## wurtzite GaP [P63mc]
PBE results
remark: without LO-TO splitting
highest-frequency Γ mode without LO–TO splitting: 354 cm⁻¹
experiment: GaP (F-43m): highest zone-centre phonon 364.2 cm⁻¹ (far-infrared ellipsometry)

## Ag2Ga2SeTe3 [Fmm2]
MACE-MPA-0 (machine-learned potential) results
remark: without LO-TO splitting
highest-frequency Γ mode without LO–TO splitting: 233 cm⁻¹

## WN [P63mc]
MACE-MPA-0 (machine-learned potential) results
remark: without LO-TO splitting
highest-frequency Γ mode without LO–TO splitting: 472 cm⁻¹

## CdTiPAs [R3m, rhombohedral], (0001) plane strained biaxially by +2%, remaining dimensions unchanged
PET-MAD-S 1.6 (machine-learned potential) results
softest optical mode frequency at q = 0 (negative if unstable): 56.23 cm⁻¹

## Hf₃VSe₈, freestanding sheet, strained +1.6% along both in-plane axes
PBEsol results
remark: doubtful
⟨dNN⟩: 2.581 Å
thickness between the outermost atoms: 3.204 Å
minimum distance from V to its nearest neighbors: 2.532 Å
first-shell V bond distance (max.): 2.532 Å

## tantalum hemicarbide [Fd3̄m, cubic]
PBEsol results
formation energy from the elements: -0.51 eV atom⁻¹
experiment: Ta2C (P-3m1): formation enthalpy -48.5 kcal/mol (298 K)

## NaLi₂Bi₃S₆ [C2/m, monoclinic]
PBE results
minimum distance from S to its nearest neighbors: 2.722 Å
first-shell S bond distance (max.): 2.887 Å

## NbWSe₄ [C2/m, monoclinic], ε_biax = -1% in the (100) plane
PBE+D3(BJ) results
strain energy Es: 2.968 meV/atom
average of the two in-plane principal stresses (tension taken as positive): -2.216 GPa

## PbSiGe₂ [P4̄m2, tetragonal]
MACE-MPA-0 (machine-learned potential) results
formation energy from the elements: 0.21 eV atom⁻¹

## cubic indium(III) phosphide [F4̄3m, cubic]
GFN1-xTB (tight binding) results
GH: 25.82 GPa
aggregate Young's modulus Y (VRH): 68.76 GPa
elastic stiffness c11: 91.21 GPa
elastic stiffness c12: 56.41 GPa
elastic stiffness c44: 33.65 GPa
Hill-averaged Poisson ratio: 0.332
experiment: shear modulus 34 GPa, Young's modulus 95 GPa (polycrystal), C11 101.1 GPa (zincblende, 300 K), C12 57.6 GPa (single crystal, 298 K), C44 46 GPa, Poisson's ratio 0.369 (zincblende, single crystal, 300 K, stress and transverse strain within {111} plane, from measured elastic constants, ultrasonic wave velocities)

## LAO [I4/mcm, tetragonal]
vdW-DF-cx results
mean atomic volume: 10.9 Å³/atom
experiment: LaAlO3 (Pm-3m): volume 11.11 Å³/atom (diffraction)

## tantala [C2/m, monoclinic], ε_biax = -1% in the (100) plane
PET-OMat-S (machine-learned potential) results
mean atomic volume: 18.4 Å³/atom
experiment: unstrained Ta2O5 (Pmmm): volume 12.73 Å³/atom (diffraction)

## TaReMoP₃ [Amm2, orthorhombic]
PET-OMat-S (machine-learned potential) results
mean atomic volume: 14.8 Å³/atom

## bcc iron
LDA results
mean atomic volume: 10.4 Å³/atom
experiment: volume 11.64 Å³/atom (10 K, diffraction)

## Mg2SnSe6S, sheet
PBE results
remark: doubtful
directionally averaged hole effective mass (harmonic mean): 0.886 m_0

## HfCl4 [P2/c]
PBE+D3(BJ) results
mean atomic volume: 27.3 Å³/atom
experiment: volume 27.35 Å³/atom (diffraction)

## CuInSn [I4mm, tetragonal], under an applied pressure of 1 GPa
PBE results
mean atomic volume: 21.1 Å³/atom

## SnZnPF [P4/mmm, tetragonal]
PBEsol results
formation energy from the elements: -0.71 eV atom⁻¹

## Ag₃Cu₃Sn₂ [P6̄m2, hexagonal]
MACE-MPA-0 (machine-learned potential) results
elastic stiffness c44: 27.05 GPa
Hill-averaged Poisson ratio: 0.368
longitudinal sound speed in the polycrystalline material: 3.431 km s⁻¹
polycrystalline transverse sound velocity: 1.566 km s⁻¹
Debye temperature from elastic constants: 204.1 K

## niobium mononitride [Fm3̄m, cubic], fixed ZrN cell
vdW-DF-cx results
bulk elastic modulus: 196 GPa
experiment: unstrained NbN (Fm-3m): bulk modulus 348 GPa

## InAl₅N₆ [P3m1, trigonal]
PET-OMAD-S (machine-learned potential) results
mean atomic volume: 11.3 Å³/atom

## ZrTa₂Mo₃C₆ [P2/m, monoclinic], ε_biax = +0.8% in the (001) plane
PBEsol results
mean atomic volume: 10.9 Å³/atom

## Fe₂HfO₄ [Fd3̄m, cubic]
PET-OMat-S (machine-learned potential) results
mean atomic volume: 12.4 Å³/atom

## SrAl₂HfO₆ [Imm2, orthorhombic], uniaxial strain ∥ [100]: -3%
PBE results
cell length a: 5.223 Å
b lattice parameter: 7.598 Å
cell parameter along the c axis: 5.287 Å
crystallographic density Dx: 6.586 g/cc
⟨dNN⟩: 1.970 Å
minimum distance from Sr to its nearest neighbors: 2.315 Å

## BiPTa2O4S4 [Cm]
PBEsol results
electron effective mass m*: 0.90 m_0

## ZnWO₃ [R3̄c, rhombohedral], [112̄0] axis strained by +1.5%, remaining dimensions unchanged
PBEsol results
⟨dNN⟩: 2.012 Å
minimum distance from Zn to its nearest neighbors: 2.018 Å
first-shell Zn bond distance (max.): 2.027 Å

## W3Mo3B2P2 [Amm2], -2% biaxial strain in the (001) plane
LDA results
mean atomic volume: 12.1 Å³/atom

## GeGa₂Te₄ [R3̄m, rhombohedral]
rev-vdW-DF2 results
cell length a: 4.092 Å
cell parameter along the c axis: 39.39 Å
crystallographic density Dx: 6.299 g/cc
⟨dNN⟩: 2.815 Å
minimum distance from Ge to its nearest neighbors: 2.915 Å
first-shell Ge bond distance (max.): 2.915 Å

## calcite-type scandium borate, +3.6% shear, axes [0001] and [11̄00]
PBEsol results
electron effective mass m*: 1.35 m_0

## Ba₂AgSb [Fm3̄m, cubic], (001) plane strained biaxially by +3%, remaining dimensions unchanged
PBEsol results
remark: doubtful: the gap is so narrow that the bands may be crossed or inverted
calculated minimum direct band gap: 0.599 eV

## Sc₅Al₃N₈ [Pm, monoclinic], ε_biax = -2.4% in the (001) plane
TPSS results
calculated energy band gap: 0.43 eV

## NaGaSi₂O₆ [C2/c, monoclinic], uniaxial strain ∥ [100]: +0.75%
PET-OMAD-S (machine-learned potential) results
mean atomic volume: 10.6 Å³/atom
experiment: unstrained NaGaSi2O6 (C2/c): volume 10.44 Å³/atom (296 K, diffraction)